| formula | space group | system | method | result | observed |
|---|---|---|---|---|---|
| C₁₂H₁₀I₂CdN₂O₄ | P-1, no. 2 | - | DD-RSH-CAM | calculated lowest direct bandgap 4.317 eV | - |
| Ti₃Re₄Si | Pmmm, no. 47 | - | HSE | near-Fermi-level density of states (DOS, window half-width ≈ 0.2 eV) 0.557 states/eV per atom | - |
| Zr₃SSe₃Te₂ | P3m1, no. 156 | - | HSE06+D3(BJ) | near-Fermi-level density of states (DOS, window half-width ≈ 0.2 eV) 0.102 states/eV per atom | - |
| Mg₃In₂Ga₃ | Immm, no. 71 | - | r²SCAN | ΔHf -0.1 eV atom⁻¹ | - |
| Ag₉Al₅Si | R3, no. 146 | - | PET-OMAD-S (machine-learned potential) | atomic volume 17 Å^3/atom | - |
| AgBC₄N₄ | P-43m, no. 215 | biaxially strained by +1.6% in the (001) plane, cell otherwise fixed | HSE | calculated band gap 6.2 eV | - |
| ZnLa2C2 | I4/mmm | - | MACE-MPA-0 (machine-learned potential) | incompressibility 75 GPa | - |
| Li6H2ClF3 | Cm | - | r²SCAN | incompressibility 41 GPa | - |
| Mg₂SiO₄ | I4/mmm, no. 139 | - | MACE-MPA-0 (machine-learned potential) | atomic volume 9 Å^3/atom | Mg2SiO4 (Pnma): volume = 10.37 Å³/atom (295 K, diffraction) |
| ScTa2Ga4 | I4/mmm | -1.5% biaxial strain in the (001) plane | r2SCAN+SOC | atomic volume 17 Å^3/atom | - |
| rutile-type RuO₂ | - | - | OFR2 | power reflection coefficient at 589 nm 44.05 %; refractive index at a wavelength of 589 nm 0.628; k (589 nm) 1.356; refractive index at a wavelength of 193 nm 2.259; k (193 nm) 1.330 | - |
| CaMg | Pm-3m, no. 221 | - | HSE | incompressibility 25 GPa | - |